Simulation summary

## Hg$_{3}$MgS$_{2}$Se$_{2}$ (R3m)
DFT-r2SCAN results
elastic constant C$_{44}$: 13.26 GPa
Poisson's ratio ν$_{H}$ in the Hill approximation: 0.371
isotropic aggregate V$_{P}$: 3.362 km/s
polycrystalline transverse sound velocity: 1.521 km/s
Debye temperature derived from elastic moduli: 170.3 K

## AlGaCaSe$_{3}$Te (P1)
DFT-r2SCAN results
calculated minimum direct energy gap: 2.974 eV

## orthorhombic perovskite ZrCaO$_{3}$, (010) in-plane biaxial strain of +0.8%
DFT-HSE06 results
lattice parameter a: 5.809 Å
b-axis length: 7.976 Å
lattice parameter c: 5.626 Å
calculated density: 4.569 g/cm³
average nearest-neighbor distance ⟨d$_{NN}$⟩: 2.148 Å
distance from zirconium to the closest atom in its first coordination shell: 2.094 Å
measured: ZrCaO3 (perovskite, Pnma): a = 4.02 Å (pseudocubic cell, on the paper's own axes); unstrained ZrCaO3 (perovskite type, Pnma): density = 4.621 g/cm³ (X-ray cell volume)

## hafnium titanium telluride (HfTiTe$_{4}$) (P2/m)
DFT-HSE06 results
calculated band gap E$_{g}$: 0.00 eV

## C$_{6}$H$_{12}$S$_{2}$ (P$\bar{1}$), pressurized to 1 GPa
HSE06+D3 results
distance from S to its farthest first-shell neighbor: 1.789 Å
volume change: -8.973 %

## magnesium palladium boride (Mg$_{2}$Pd$_{6}$B) (Fm$\bar{3}$m), ε = +3% along [110], all other strain components zero
DFT-r2SCAN results
N(E) within ~0.2 eV of E$_{F}$: 0.283 states/eV per atom
strain energy per atom: 8.650 meV per atom
applied uniaxial stress (σ > 0 for tension): 6.148 GPa

## intermetallic TiNi$_{2}$Zn (P4/mmm)
DFT-PBEsol results
remark: without LO-TO splitting
highest optical phonon frequency at Γ: 298 cm⁻¹

## manganese sulfide (Mn$_{2}$S$_{3}$) (R$\bar{3}$c)
DFT-r2SCAN results
N(E) within ~0.2 eV of E$_{F}$: 0.472 states/eV per atom
max. atomic spin moment m$_{s}$: 2.937 Bohr magnetons

## titanium molybdenum rhenium selenide (TiMoReSe$_{6}$) (Cm)
r2SCAN+rVV10 results
calculated density: 7.117 g/cm³
average nearest-neighbor distance ⟨d$_{NN}$⟩: 2.519 Å
lattice parameter a: 16.16 Å
b-axis length: 3.337 Å
lattice parameter c: 7.495 Å
conventional-cell β: 111.8 degrees

## LuCd$_{2}$SbO$_{6}$ (C2/m), lattice fixed to that of Ca$_{2}$LuSbO$_{6}$
PBE0 results
calculated minimum direct energy gap: 3.690 eV
median ħω of optical transitions: 10.61 eV

## CrCsS$_{2}$O$_{8}$ (P$\bar{3}$)
PBEsol+U results
volume per atom: 14.2 Å³/atom

## C$_{15}$H$_{10}$O$_{2}$ (P$\bar{1}$)
HSE06+D3 results
calculated band gap E$_{g}$: 2.57 eV

## CO2 (Pnma), at 3 GPa
rVV10 results
volume per atom: 11.9 Å³/atom
measured: CO2 (Pa-3) at ambient pressure: volume = 14.82 Å³/atom (150 K, diffraction)

## zirconium palladium indium arsenide (Zr$_{2}$Pd$_{2}$InAs) (I$\bar{4}$2d)
mBEEF results
remark: doubtful
effective mass of electrons: 0.53 m_e

## indium titanium tin nitride (In$_{3}$TiSn$_{2}$N$_{2}$) (P3m1)
DFT-HSE06 results
calculated band gap E$_{g}$: 0.00 eV

## TiAg$_{2}$BaSSe$_{3}$ (Cm)
DFT-r2SCAN results
onset of the high-absorption region (α ≥ 10/μm): 1.628 eV
reflectivity at 589 nm: 27.58 %
real refractive index (589 nm): 2.914
k at 589 nm: 0.881
real refractive index (193 nm): 1.900
k at 193 nm: 1.433